Simulation summary

- AsGa3N4 in P3m1, trigonal: PBE0@PBE calculated band gap 1.4 eV
- NbTaCSi in Pmm2, orthorhombic, same cell size and shape as NbWCSi: PBE density of states within about 0.2 eV of the Fermi level 0.471 states/eV per atom, mean Fermi velocity 2.892 10⁵ m/s
- Ca3SnO in Pm-3m, cubic, same cell size and shape as Sr3SnO: PBE (remark: doubtful: the gap is so narrow that the bands may be crossed or inverted) calculated smallest direct gap 0.093 eV
- HfZrSeS3O2, 2D form, biaxial in-plane strain ε = +2%: HSEsol calculated smallest direct gap 2.564 eV
- GaB3N3P in Pmm2, at 2 GPa: HSE06@PBE calculated smallest direct gap 2.609 eV
- CdZnTe2 in P3m1: PBE (remark: doubtful) static permittivity 12
- HfCu2Al in P4mm, tetragonal: PET-OMat-S (machine-learned potential) energy of formation -0.2 eV/atom
- C15 ScIr2 in Fd-3m, cubic: PBE volume 17 Å³/atom; vs experiment: volume 16.53 Å³/atom (diffraction)
- Cu2BiGaO4 in P-3m1, trigonal: LDA volume 13 Å³/atom
- AuPd2 in P-3m1, trigonal, same cell size and shape as AuAg2: PBEsol lowest optical phonon at the zone centre (negative if imaginary) 57.61 cm⁻¹
- bcc Ta: PBEsol bulk modulus 209 GPa; vs experiment: bulk modulus 197 GPa (polycrystal, 293 K)
- GeSiCSn in P3m1: PBE volume 18 Å³/atom